Calculated properties

PBEsol run on orthorhombic SnGeSSe in Pmc21 finished: lowest optical phonon at the zone centre (negative if imaginary) = 35.89 cm⁻¹
PBE run on MnAu2Al in Fm-3m, (110) surface, 9.0 Å film finished: calculated band gap = 0.00 eV
PBE run on SnSiO4 in P-421m, (100) surface, 6.8 Å film finished: surface energy = 0.78 J/m²
rev-vdW-DF2 run on rhombohedral Ga3Ge2 in R-3m, (10-11) slab, 7.9-Å-thick slab finished: work function = 4.30 eV
LDA run on Al3InO6 in R3 (remark: doubtful: it includes the strain energy of another functional's geometry) finished: energy of mixing from In2O3 and Al2O3 in the R-3c structure = 50.00 meV/atom
PBE run on Ni2Cu3 in C2/m finished: lowest optical phonon at the zone centre (negative if imaginary) = 163.3 cm⁻¹
PBEsol run on orthorhombic AgCu2Sn in Pmmn, (100) slab, 4.4-Å-thick slab finished: calculated band gap = 0.00 eV
LDA run on rhombohedral MgHgS2 in R3m, S-site As (next to 1 Hg and 3 Mg), 1 out of 14 (remark: doubtful) finished: net spin moment of the cell = 0.499 μB, largest spin moment on one atom = 0.233 μB
PBE run on fcc In, (001) slab, 7.0-Å-thick slab (remark: doubtful) finished: density of states within about 0.2 eV of the Fermi level = 0.381 states/eV per atom
PBE run on monoclinic Ge3Si3N8 in Pm, Si-site Al (site 2 of 3), 1 out of 6 (remark: doubtful: it includes the strain energy of another functional's geometry) finished: substitution energy = 0.92 eV
HSE06 run on LaYO3 in C2/m, (001) surface, 11.4 Å film finished: ionization energy = 5.83 eV
PET-OMat-S (machine-learned potential) run on beta-LiPb in Pm-3m finished: volume = 22.7 Å³ per atom; vs experiment: volume 21.84 Å³/atom (diffraction)